First-principles data

Task: estimate the DFT (LDA) result for LaNi2Ge2 (No. 139) (ε = +1% along [001], all other strain components zero).
Answer: DOS within ~0.2 eV of EF 0.786 states/eV per atom

Task: estimate the revTPSS result for YRu3Si2 (No. 191) (under biaxial strain of -1% in the (11-20) plane).
Answer: DOS within ~0.2 eV of EF 0.874 states/eV per atom

Q: What does DFT-PBE give for CdMgS2 (No. 156)?
A: The c33 is 86.07 GPa and the c44 is 16.18 GPa.

As measured, MgF2 (P42/mnm) has a static permittivity of 5 (bulk value).
Q: What does DFT-PBEsol give for MgF2 (P3121)?
A: The static dielectric constant κ is 3.

Q: What does rVV10 give for SrSnBr4 (No. 129)?
A: The ρ is 4.577 g/cm3, the average nearest-neighbor distance is 2.984 Å, the lattice constant a is 5.665 Å, the lattice parameter c is 11.89 Å and the Sr-site bond length averaged over the 13 nearest neighbours is 3.683 Å.

Experimentally, PtFe (P4/mmm) has an ordered moment of 2.8 μB (for Fe).
Q: What does DFT-PBEsol give for PtFe (P-6m2)?
A: The mean Fermi velocity ⟨vF⟩ is 4.096 10⁵ m/s, the spin polarization near EF is -48.47 % and the largest single-site spin moment (m_max) is 2.812 Bohr magnetons.

In experiments on SnO2 (rutile, P42/mnm), the band gap is 3.7 eV (0 K).
Task: estimate the HSE06@PBE result for tin(IV) oxide (SnO2) (No. 137).
Answer: theoretical energy band gap 2.2 eV

Task: estimate the DFT-PBE result for SbGa5P3As3 (No. 156) (P = 4.5 GPa).
Answer: theoretical energy band gap 0.0 eV

Q: What does DFT (LDA) give for Si2C (P3m1)?
A: The atomic volume is 12 Å³/atom.

Q: What does MACE-MPA-0 (machine-learned potential) give for In3Al3N2As4 (P3m1)?
A: The lowest optical-branch frequency at the BZ center (negative for an imaginary mode) is 30.51 cm⁻¹.

Measurements on unstrained LiGaO2 (Pna21) find a volume of 10.75 Å³/atom (diffraction).
Q: What does MACE-MPA-0+D3(BJ) (machine-learned potential) give for LiGaO2 (Pna21) (-1.5% uniaxial strain along [010])?
A: The atomic volume is 11 Å³/atom.

Q: What does DFT-PBEsol give for AuCu (No. 123) (in the unit cell of NiCu)?
A: The basal-plane ρλ is 8.564 10⁻¹⁶ Ω m² and the c-axis resistivity scaling figure of merit (ρ0λ) is 6.714 10⁻¹⁶ Ω m².

Task: estimate the MACE-MPA-0 (machine-learned potential) result for TiTaB2 (No. 166) (remark: without LO-TO splitting).
Answer: highest Γ-point phonon frequency 625 cm⁻¹

Q: What does DFT-PBEsol give for HgZnSe2 (No. 156) (under biaxial strain of +1% in the (0001) plane)?
A: The strain energy is 1.340 meV per atom and the average in-plane stress (σxx + σyy)/2 (tensile > 0) is 0.895 GPa.

Task: estimate the PET-MAD-S 1.6+D3(BJ) (machine-learned potential) result for Ba2ZrTiO6 (Amm2) (+2% biaxial strain in the (100) plane).
Answer: strain energy 7.667 meV per atom and average in-plane stress (σxx + σyy)/2 (tensile > 0) 4.173 GPa

Q: What does rSCAN give for Pd2Ni6Ge7Si (No. 6) (under biaxial strain of +1% in the (001) plane)?
A: The DOS within ~0.4 eV of EF is 0.289 states/eV per atom.